Simulation summary

YScSi2O7 in No. 5 | PBE0 | computed largest gap near EF: 7.454 eV | computed energy of the lowest unoccupied state relative to the highest occupied state: 7.454 eV
PbGe (11-20) in No. 166, 6.9 Å thin film | PBE (remark: doubtful) | DOS within ~0.2 eV of EF: 0.363 states/eV per atom
PtNiAl2 (100) in No. 31, 4.1 Å thin film | r2SCAN (remark: doubtful: it includes the strain energy of another functional's geometry) | surface formation energy: 1.71 J m-2
germanium carbide in No. 194, 2D slab, 5L | HSE06 | computed VBM–CBM gap: 1.20 eV
Janus SnSSe in P3m1 | r²SCAN+rVV10 | computed largest gap near EF: 1.040 eV | computed energy of the lowest unoccupied state relative to the highest occupied state: 1.040 eV [lab value: SnSSe (alloy, P-3m1): band gap = 1.59 eV (nanostructure, diffuse reflectance)]
Ge4SSe3 in Pm | rev-vdW-DF2 | a-axis lattice constant: 4.371 angstrom | b lattice parameter: 3.843 angstrom | c: 10.93 angstrom | angle between the a and c axes of the conventional cell: 90.32 degrees
GaAlSb2 in Cm | PBEsol | a-axis lattice constant: 6.176 angstrom | b lattice parameter: 5.510 angstrom | c: 6.178 angstrom | mass density: 6.197 g/cm^3 | nearest-neighbor distance averaged over all atoms: 2.807 angstrom | angle between the a and c axes of the conventional cell: 119.9 degrees
MgCd4S4Te (100) in No. 119, 6.4 Å thin film | PBE | electron affinity χ: 4.04 eV